NbMnAl$_{2}$ (space group Imm2) by HISS => volume 14 Å³/atom
Ba$_{3}$LaC$_{4}$ (space group I4/mmm) by PBEsol (remark: doubtful: a missing or small moment may come from starting with too little spin, or none) => formation energy 1.1 eV/atom
W2N3 (space group P63/mmc) by HSE06+D3(BJ) (remark: without LO-TO splitting) => highest zone-center phonon 741 cm-1
HfTaTi$_{2}$N$_{4}$ (space group I4/mmm) by PET-OMAD-S (machine-learned potential) => bulk modulus 281 GPa
SiO2 (space group C2), -0.75% uniaxial strain along [100] by EV93 => mean electronic relative permittivity 2.012, long-wavelength refractive index (mean over directions) 1.419 [experiment: unstrained SiO2 (phase not stated): electronic permittivity = 2.3 (from n squared); unstrained SiO2 (quartz, P3121): refractive index = 1.553 (at 589.3 nm, 293 K)]
WO2 (space group Fm-3m) by MS2 => density of states within about 0.2 eV of the Fermi level 1.494 states/eV per atom, mean Fermi velocity 1.995 10⁵ m/s
La$_{2}$IrAg (space group R3m) by HSE06 => formation energy -0.5 eV/atom
BeZnCd$_{4}$Se$_{6}$ (space group Cm) by GW (G0W0 from r²SCAN) => calculated smallest direct gap 2.171 eV
CsInS$_{2}$ (space group I$\bar{4}$m2) by WC => volume 29 Å³/atom
CdSnO$_{3}$ (space group P2$_{1}$/m) by r²SCAN+D3(BJ) => electron effective mass 0.23 m_e
Cd3HgTe4 (space group R3m), +1.5% uniaxial strain along [1-100] by r²SCAN (remark: without LO-TO splitting) => highest zone-center phonon 153 cm-1
Sr$_{2}$CuO$_{3}$ (space group Immm), (010) plane strained biaxially by -1% by r²SCAN => lattice constant a 3.475 Å, lattice constant b 3.955 Å, lattice constant c 12.46 Å, density 5.561 g/cm³, mean distance to the nearest neighbour 2.116 Å, shortest distance from Cu to its first shell of neighbours 1.921 Å [experiment: Sr2CuO3 (Immm): a = 3.503, b = 3.916, c = 12.716 Å (diffraction, on the paper's own axes)]
TaAu (space group P4/nmm) by HSE06 => volume 18 Å³/atom
Ag$_{3}$Sb$_{11}$ (space group Cm) by r²SCAN+rVV10 => calculated smallest direct gap 0.703 eV
CaLiBi (space group I4/mmm) by PBEsol (remark: without LO-TO splitting) => highest zone-center phonon 295 cm-1
TaNb$_{2}$W$_{3}$ (space group P4/mmm) by OFR2 => formation energy -0.1 eV/atom